Simulation summary

[HSE06+D3] bcc sulphur hexafluoride (Im-3m), 4 GPa (remark: without LO-TO splitting): highest-frequency Γ mode without LO–TO splitting = 915 cm-1
[PET-OMat-S (machine-learned potential)] tetragonal Hf2RuPd (P4/mmm): formation energy = -0.69 eV atom⁻¹
[r²SCANh] monoclinic BaSrMgB2S6 (Cm), -1% (100) biaxial strain: calculated Eg (direct) = 2.673 eV
[PBEsol] orthorhombic Ga4Al2Sb5As (C222) (remark: doubtful: the cell and its end members may not have kept one structure): E_mix (ref. Ga2AlSb3 and Ga2AlAs3, both F222) = 14.20 meV atom⁻¹
[vdW-DF] orthorhombic CaMg2S3 (Immm): harmonic average of the effective mass of holes over crystal directions = 0.583 m_e
[r2SCAN] trigonal CoNi2In2 (P3m1): electronic DOS in a window of about ±0.2 eV centered on the Fermi energy = 0.670 states/eV per atom, spin polarization around the Fermi energy = -30.57 %, highest spin magnetic moment among all atomic sites = 1.741 μB
[PET-OMat-S (machine-learned potential)] tetragonal nickel monosilicide (P4/nmm) (remark: without LO-TO splitting): highest-frequency Γ mode without LO–TO splitting = 411 cm-1; vs experimental value: NiSi (Pnma): highest zone-centre phonon = 398 cm⁻¹ (film, Raman scattering at room temperature)
[PET-MAD-S 1.6 (machine-learned potential)] rock-salt gallium(II) telluride, +1.5% (001) biaxial strain: energy difference ΔE with respect to the unstrained lattice = 3.464 meV atom⁻¹, half-trace of the in-plane stress tensor (compression negative) = 1.436 GPa
[PBEsol] rhombohedral Ca2IrB (R3m) (remark: doubtful): mean Fermi speed = 3.569 10⁵ m/s
[PBEsol] BaCuAgVS4 (C2) (remark: doubtful: the cell and its end members may not have kept one structure): E_mix (ref. BaAg2VS4 and BaCu2VS4, both I222) = -3.149 meV atom⁻¹
[spline MEAM (force field)] 2H-silicon, -1% (11-20) biaxial strain: lowest optical phonon frequency at Γ (imaginary shown as negative) = 119.7 cm-1
[PBEsol] orthorhombic Cu5Al3 (Cmmm), constrained to the Ag5Al3 lattice: electronic DOS in a window of about ±0.2 eV centered on the Fermi energy = 0.276 states/eV per atom
[PBEsol] purple plague (AuAl2) (Fm-3m): lowest optical phonon frequency at Γ (imaginary shown as negative) = 230.3 cm-1
[PET-MAD-S 1.6 (machine-learned potential)] monoclinic GaBP2 (Cm): shear modulus (VRH average) = 86.67 GPa, isotropic Young's modulus in the Voigt–Reuss–Hill (VRH) scheme = 207.8 GPa, highest Γ-point phonon frequency of the simulation cell = 721.1 cm-1, E_mix (ref. GaP and BP, both P63mc) = 136.8 meV atom⁻¹, ν_VRH = 0.199, Vickers hardness HV from an empirical formula = 13.09 GPa
[PBEsol] tetragonal MnFe2Ni (I4/mmm) (remark: doubtful): electronic DOS in a window of about ±0.2 eV centered on the Fermi energy = 0.948 states/eV per atom, mean Fermi speed = 2.644 10⁵ m/s, spin polarization around the Fermi energy = -27.14 %, highest spin magnetic moment among all atomic sites = 2.247 μB
[EAM (force field)] tetragonal ordered W0.125Mo0.875 (I4/mmm): elastic stiffness constant C44 = 118.2 GPa, ν_VRH = 0.302, longitudinal sound speed in the polycrystalline material = 6.312 km/s, transverse sound velocity vt of the polycrystalline aggregate = 3.364 km/s, θD from elastic constants = 447.0 K
[r2SCAN] tetragonal NaBaSF (P4/nmm), +1.2% strain applied along the [001] axis: energy difference ΔE with respect to the unstrained lattice = 0.434 meV atom⁻¹, tension-positive uniaxial stress = 0.521 GPa
[SCAN+rVV10] monoclinic fergusonite lutetium niobate (remark: doubtful: it includes the strain energy of another functional's geometry): formation energy = -3.54 eV atom⁻¹
[r2SCAN] rhombohedral MgIn2GeO6 (R3): unit cell dimension a = 5.249 Å, unit-cell edge length c = 13.84 Å, theoretical density = 6.377 g/cm3, mean distance to the closest neighbouring atom = 1.965 Å
[PBEsol] 2H-copper(I) aluminate, +1% (11-20) biaxial strain: lowest optical phonon frequency at Γ (imaginary shown as negative) = 76.87 cm-1, average lattice thermal conductivity at 300 K = 54.34 W/(m K), in-plane (⊥ c) lattice thermal conductivity at 300 K = 47.96 W/(m K), c-axis κ_lat at 300 K = 67.12 W/(m K), isotropic average of the lattice thermal conductivity tensor at 300 K in the absence of isotopic disorder = 55.04 W/(m K); vs experimental value: unstrained CuAlO2 (delafossite, R-3m): thermal conductivity = 3.5 W/(m K) (298 K)
[HSE06] TaAgGa (P4/nmm): calculated band gap = 0.00 eV
[rVV10] monoclinic TaPtSe3Te (Cm), -3.6% (100) biaxial strain, out-of-plane dimension fixed: energy difference ΔE with respect to the unstrained lattice = 29.28 meV atom⁻¹, half-trace of the in-plane stress tensor (compression negative) = -5.862 GPa
[r2SCAN] wurtzite indium(III) antimonide (P63mc), -0.75% strain applied along the [0001] axis: ⟨ε⊥⟩ = 0.152 %
[r2SCAN] orthorhombic SrCuZn2In (Imm2), constrained to the SrAgZn2In lattice: electronic DOS in a window of about ±0.2 eV centered on the Fermi energy = 0.532 states/eV per atom, orientationally averaged unscreened plasma frequency = 5.969 eV, (ρλ)_avg over directions = 11.35 10⁻¹⁶ Ω m²